| Formula | Space group | Functional | Result | expt. |
|---|---|---|---|---|
| orthorhombic perovskite GaLaO3 | - | revPBE | ΔEf -2.48 eV per atom | - |
| TaPbSe2 | P-6m2 | B3LYP | magnetic moment per atom 0.05 μB per atom | - |
| vacancy-ordered double perovskite SnRb2Br6 | Fm-3m | r²SCAN+D3 | ΔEf -1.41 eV per atom | - |
| hashemite (CrBaO4) | - | r²SCAN+D4 | bulk modulus 57 GPa | bulk modulus 53 GPa (high-pressure X-ray diffraction in methanol-ethanol) |